DFT results

Task: estimate the vdW-DF3-opt2 result for a neutral Cu-site vacancy (V_Cu) in cubic Sc2IrCu [Fm-3m] (32-atom supercell, referenced to the pure elements) (remark: doubtful: it includes the strain energy of another functional's geometry).
Answer: formation enthalpy 0.64 eV

Experiment gives IrP2 (P21/c) a = 5.74, b = 5.79, c = 5.85 Å (powder, on the paper's own axes).
Task: estimate the r2SCAN result for IrP2 [P21/c].
Answer: a-axis length 5.770 Å, b 5.806 Å and c 5.870 Å

Task: estimate the r2SCAN+rVV10 result for monoclinic Ca2V3O8 [C2/m].
Answer: magnetic moment 0.23 Bohr magnetons per atom

Task: estimate the LDA result for Ge substituting for Al (next to 6 Al, 2 Nb, 2 Ti and 2 W) in TiNbWAl5 [P4/mmm] (1 in 20) (remark: doubtful: it includes the strain energy of another functional's geometry).
Answer: substitution energy 0.42 eV